Simulation summary

When BaSr3Sb2O [I4mm] is calculated with DFT-PBEsol, the V/N is 31.0 Å³ per atom. Experimentally, TaN (P-62m) has a volume of 11.34 Å³/atom (diffraction). When epsilon-TaN [P-62m, hexagonal] is calculated with optB86b-vdW, the V/N is 11.4 Å³ per atom.